Benchmark for YSeF (Pnma)

Volume
- experiment: 21.28 Å³/atom (diffraction)
- calculated, DFT (PBEsol): 21.39 Å³/atom
- calculated, DFT (r2SCAN): 21.5 Å³/atom
- calculated, DFT-LDA: 20.64 Å³/atom
- calculated, HISS: 21.95 Å³/atom
- calculated, r2SCAN+D4: 21.35 Å³/atom
- calculated, PET-MAD-S 1.6 (machine-learned potential): 21.92 Å³/atom
- calculated, hybrid DFT (HSE06): 22.04 Å³/atom
- calculated, the learned potential PET-MAD, at its own relaxed structure and not DFT's: 21.54 Å³/atom